Computed values

Zn2SnSiAs4 in I-42m, #121 (+1.6% biaxial strain in the (001) plane, other dimensions held) was studied in r2SCAN, where its calculated band gap equals 0.2 eV.
Within vdW-DF3-opt1, Au3PSe4 in Pmn2_1, #31 is found to have a calculated band gap of 0.2 eV.
Pb4CdTe2Se3 in Cm was studied in r2SCAN, where its calculated band gap equals 0.8 eV.
Within TM, MgTaN2 in R-3m, #166 is found to have a calculated band gap of 0.0 eV.
Within HSE06, K2PCl5 in I4mm, #107 is found to have a calculated band gap of 3.9 eV.
titanium disulphide in P6_3mc, #186 (+2.4% biaxial strain in the (0001) plane, other dimensions held) was studied in HSE12, where its calculated band gap equals 1.3 eV. Measurements on unstrained TiS2 (C6 (CdI2 type), P-3m1) find an optical gap of 0.7 eV (298 K, near-stoichiometric, slightly Ti-rich).
Within r2SCAN+rVV10, LaPt3Cu2 in P6/mmm, #191 is found to have a calculated band gap of 0.0 eV.
Within N12-SX, V7Rh in Im-3m, #229 is found to have a calculated band gap of 0.0 eV.
Within HSE06, magnesium ditantalate in Amm2, #38 is found to have a calculated band gap of 5.5 eV. Experiment gives MgTa2O6 (P42/mnm) an optical gap of 4.28 eV (at an unstated temperature, from the absorption edge in transmission, on a single crystal).
RbF2 in I4/mmm (+2% uniaxial strain along [100]) was studied in r2SCAN, where its calculated band gap equals 0.0 eV.
Within PBEsol, ordered PdAl0.5Ga0.5 in P4/mmm, #123 is found to have a calculated band gap of 0.0 eV.
tin dichloride in C2/m, #12 (+2.4% biaxial strain in the (100) plane, other dimensions held) was studied in LAK, where its calculated band gap equals 2.5 eV. In experiments on unstrained SnCl2 (Pnma), the band gap is 3.9 eV (300 K, diffuse reflectance).